* Ca₄AuCu₃ [Pmm2]: MS0 (remark: doubtful: it includes the strain energy of another functional's geometry) enthalpy of formation -0.3 eV/atom
* C₅H₄N₂O₃S₂ [P1̄]: r2SCAN+D3(BJ) volume 11 A^3/atom [expt.: volume 11.38 Å³/atom (293 K, diffraction)]
* Mg₄CuPdGe₂ [P6̄m2], +2% uniaxial strain along [1-100]: BEEF-vdW volume 19 A^3/atom
* dicalcium cuprate [Immm]: PBEsol+U N(E) within ~0.2 eV of E_F 0.117 states/eV per atom
* PbBi₂Te₂Se₂ [P2/m]: revTPSS electron band mass 0.25 m_e
* RbSiTe₂ [I4/mcm]: r2SCAN enthalpy of formation -0.5 eV/atom
* CaCd₂AsSb [P3m1], on the lattice of CaMg2AsSb: PBEsol G_VRH 25.75 GPa, aggregate Young's modulus Y (VRH) 66.43 GPa, elastic stiffness c11 96.55 GPa, elastic stiffness c12 39.67 GPa, elastic stiffness c13 31.08 GPa, elastic stiffness c33 80.70 GPa
* CuAu-I ordered InGaAs₂: PBEsol optical reflectance for 589 nm light 41.10 %, real part of the complex refractive index at 589 nm 3.877, optical extinction coefficient at a wavelength of 589 nm 1.595, real part of the complex refractive index at 193 nm 0.981, optical extinction coefficient at a wavelength of 193 nm 2.411
* Zr₂Ti₄TaMoGe₄ [I4mm]: PBEsol bulk modulus 159 GPa
* niobium diselenide [P6₃/mmc]: r2SCAN-L (remark: doubtful: it includes the strain energy of another functional's geometry) enthalpy of formation -0.9 eV/atom
* GaNi₆Si [P4/mmm]: MS0 net magnetization 0.2 μ_B/atom
* neon [Im3̄m], +1% biaxial strain in the (001) plane: LDA electron band mass 0.72 m_e [expt.: unstrained Ne (solid, Fm-3m): electron mass 0.5 m_e (from Wannier series of Xe impurity, impurity exciton spectra)]
* Fe₃B₂ [P4/mbm], at 1.5 GPa: PBEsol volume 8 A^3/atom
* Sr₄In₂Hg₆Sn₃Ge₅ [Fmm2]: r2SCAN N(E) within ~0.4 eV of E_F 0.261 states/eV per atom
* BaRuO₄ [I4₁/a], on the lattice of CaRuO4: PBEsol highest spin magnetic moment among all atomic sites 0.720 μB
* SrLaAgZn [Pm]: HSE06 N(E) within ~0.4 eV of E_F 0.745 states/eV per atom
* Cu₂InSn [Pmmn], started as Pmmn: PBEsol volume 18 A^3/atom
* PtCoO₂ delafossite, -3% uniaxial strain along [1-100]: PBEsol N(E) within ~0.2 eV of E_F 0.197 states/eV per atom, average Fermi velocity 5.769 10⁵ m/s, E(ε) − E(0) 8.131 meV/atom, applied uniaxial stress (σ > 0 for tension) -8.834 GPa
* WHf3S4Se4 [Cc]: r2SCAN calculated density 6.986 g/cm³, mean NN distance 2.518 Å, a-axis length 12.73 Å, b-axis length 7.196 Å, length of lattice vector c 12.72 Å, conventional-cell β 108.4 deg
* KAlSe₂ [I4/mcm]: PBEsol electron band mass 0.21 m_e
* RuNiAl2 [P4/mmm]: HSE12 bulk modulus 195 GPa
* Pb₅Se₄Te [P3m1]: PBEsol electron band mass 0.21 m_e
* Al₃Te₂Se₂ [C2/m]: WC N(E) within ~0.2 eV of E_F 0.214 states/eV per atom
* C₂F₃N [P2₁/c], at 1.5 GPa: HSE06+D3(BJ) calculated smallest direct gap 8.638 eV